Simulation summary

tetragonal Rb<sub>2</sub>SF<sub>4</sub>Cl<sub>2</sub> in I4/m / r2SCAN / calculated band gap E<sub>g</sub>: 2.28 eV
Ti3Mn2Fe in P4/mmm, -3% biaxial strain in the (001) plane / LDA (VWN) / calculated band gap E<sub>g</sub>: 0.00 eV
tetragonal YScV<sub>2</sub>O<sub>8</sub> in I-4m2 / r2SCAN / calculated band gap E<sub>g</sub>: 3.12 eV
tetragonal La<sub>3</sub>ZnIn<sub>2</sub> in P4/mmm, +1.5% biaxial strain in the (001) plane / r2SCAN+SOC / calculated band gap E<sub>g</sub>: 0.00 eV
triclinic Ge<sub>3</sub>Se<sub>4</sub>O<sub>2</sub> in P1, +2.4% biaxial strain in the (010) plane, other dimensions held / LDA / calculated band gap E<sub>g</sub>: 1.06 eV
monoclinic MgPb<sub>2</sub>SnS<sub>4</sub> in P2/m, +1.2% uniaxial strain along [100] / r2SCAN / calculated band gap E<sub>g</sub>: 0.00 eV
monoclinic GeSH<sub>2</sub> in Cm / mTASK / calculated band gap E<sub>g</sub>: 3.43 eV
tetragonal AlLa<sub>2</sub> in P4/mmm / HSE06 / calculated band gap E<sub>g</sub>: 0.00 eV
delta-GaSe in P6<sub>3</sub>mc, -2% uniaxial strain along [11-20] / RS-DDH / calculated band gap E<sub>g</sub>: 2.06 eV [measured: GaSe (P63mc): band gap = 3.0 eV (film, 2 layers, 77 K, scanning tunnelling spectroscopy)]
SrMgZnGa2 in I-4m2, +1.5% biaxial strain in the (110) plane, other dimensions held / rev-vdW-DF2 / calculated band gap E<sub>g</sub>: 0.00 eV
orthorhombic Sr<sub>2</sub>IrSnN<sub>2</sub> in Pmmm / PBEsol / calculated band gap E<sub>g</sub>: 0.00 eV
Ag2InAlO4 in P-3m1 / HSE06 / calculated band gap E<sub>g</sub>: 2.06 eV
hexagonal BN / TASK / calculated band gap E<sub>g</sub>: 5.82 eV [measured: band gap = 6.4 eV (hexagonal, approximate)]
TlIn3H4Te4 in P1 / HSE06+D3(BJ) / calculated band gap E<sub>g</sub>: 1.41 eV
trigonal PtPd<sub>2</sub> in P-3m1, +1% biaxial strain in the (0001) plane / HSE12s / calculated band gap E<sub>g</sub>: 0.00 eV
rhombohedral AlGaSb<sub>2</sub> in R3m, 4 + 4 superlattice / HSE06 / calculated band gap E<sub>g</sub>: 1.12 eV